Ba2BiNbO6 (#123) by r²SCAN → formation energy -2.6 eV per atom
alpha-silver gallium oxide (#166) by vdW-DF-cx (remark: without LO-TO splitting) → highest zone-center phonon frequency 654 cm⁻¹ [experimental value: highest zone-centre phonon = 674 cm⁻¹ (3-layer polytype, powder, Raman)]
Mg4NAsCl2 (I-4m2) by r2SCAN+D3(BJ) → calculated band gap 1.9 eV
ordered W0.5Mo0.5Se2 (#51), +0.5% biaxial strain in the (001) plane by GFN1-xTB (tight binding) → energy relative to the unstrained cell 0.369 meV/atom, mean in-plane stress, positive in tension 0.600 GPa
ordered Hf0.375Ti0.625Si (#25), at 5 GPa by r²SCAN → volume 15 Å³ per atom
PtCd2Zn (#123), -1% uniaxial strain along [001] by GGA-PBEsol → density of states within about 0.2 eV of the Fermi level 0.341 states/eV per atom, mean Fermi velocity 9.696 10⁵ m/s
sodium manganese dioxide (NaMnO2) (#12), on the lattice of NaNiO2 by GGA-PBE → largest spin moment on one atom 3.606 μB [experimental value: unstrained NaMnO2 (C2/m): ordered moment = 2.92 μB (for Mn, neutron powder diffraction)]
YBaCuFeO5 (#99), +1.5% uniaxial strain along [001] by DFT-LDA → volume 12 Å³ per atom
L10 NiCu (#123) by DFT-LDA → lowest optical phonon at the zone centre (negative if imaginary) 199.5 cm⁻¹
zirconium disulfide (ZrS2), free-standing 2D crystal by GGA-PBEsol → ionization potential 6.4 eV
Bi2Te2S (#166), +3.6% biaxial strain in the (0001) plane by PET-OMAD-S+D3(BJ) (machine-learned potential) → energy relative to the unstrained cell 12.62 meV/atom, mean in-plane stress, positive in tension 1.797 GPa
titanium orthosilicate (TiSiO4) (#164) by MACE-MPA-0 (machine-learned potential) → shear modulus (Hill average) 27.17 GPa, Young's modulus (Hill average) 75.31 GPa, elastic constant C11 141.2 GPa, elastic constant C12 82.80 GPa, elastic constant C13 86.22 GPa, elastic constant C33 218.9 GPa